At the HSE06 level, Ba3NiTa2O9 [P-3m1] shows a computed minimum direct energy gap of 5.14 eV. According to DD-r2SCANH with spin-orbit coupling, Cs3Bi2I6Cl3 [P-3m1] (on the r2SCAN+rVV10 structure) has a computed minimum direct energy gap of 2.72 eV. In the lab, Cs3Bi2I6Cl3 (P-3m1) shows an optical gap of 2.07 eV. At the r2SCAN0 level, stibnite antimony trisulfide [Pnma] shows a computed minimum direct energy gap of 2.84 eV. Experiment gives it a smallest direct gap of 1.72 eV (single crystal, optical absorption). At the revTPSS level, silver molybdate [Fd-3m] shows a computed minimum direct energy gap of 1.87 eV. Experimentally, it has an optical gap of 3.38 eV (the highest of five samples, the lowest being 3.30 eV, at an unstated temperature, by diffuse reflectance, on a powder). According to PBE0, CsLaP4O12 [P21] has a computed minimum direct energy gap of 7.94 eV. At the PBE level, strontium hydroxide [Pnma] shows a computed minimum direct energy gap of 4.19 eV. At the rVV10 level, Ba3Tb2P4S16 [Pbcn] (remark: 4f levels left out) shows a computed minimum direct energy gap of 2.19 eV. According to PBE0, Rb(H2SeO3)(HSeO3) [P2_12_12_1] (at the r2SCAN geometry) has a computed minimum direct energy gap of 6.48 eV. As measured, it has an optical gap of 4.84 eV (single crystal, 293 K, optical absorption edge). According to an optimally tuned hybrid with spin-orbit coupling, PbVO2(SeO3)F [Pbca] (at the r2SCAN geometry) has a computed minimum direct energy gap of 4.73 eV. According to G0W0 from r2SCAN, PtS [P42/mmc] (on the r2SCAN structure) has a computed minimum direct energy gap of 1.54 eV. In experiments on it, the optical gap is 0.8 eV (298 K). According to B3LYP, α-Bi2O2(SeO3) [Aem2] has a computed minimum direct energy gap of 4.75 eV. At the r2SCAN+D4 level, orthorhombic antimony selenide shows a computed minimum direct energy gap of 1.17 eV. Experimentally, it has a smallest direct gap of 1.17 eV (orthorhombic, 298 K).